Formula	Space group	System	Method	Result	experiment
NaVOBr$_{3}$Cl	P1, No. 1	-	r2SCAN+rVV10	atomic volume 23.2 Å³/atom	-
dolomite-type BaB$_{2}$SnO$_{6}$	-	under biaxial strain of -1% in the (0001) plane	PBEsol	lowest optical-branch frequency at the BZ center (negative for an imaginary mode) 88.48 1/cm; orientationally averaged electronic relative permittivity ε$_{r}$,∞ 3.296; zero-frequency electronic refractive index (directional average) 1.816; refractive index difference n$_{e}$ − n$_{o}$ -0.109	-
In3Ga4SbAs6	Cm	-	r2SCAN	formation energy -0.37 eV atom⁻¹	-
B33 NiTi	-	-	TM	atomic volume 13.4 Å³/atom	NiTi (P21/m): volume = 13.70 Å³/atom (diffraction)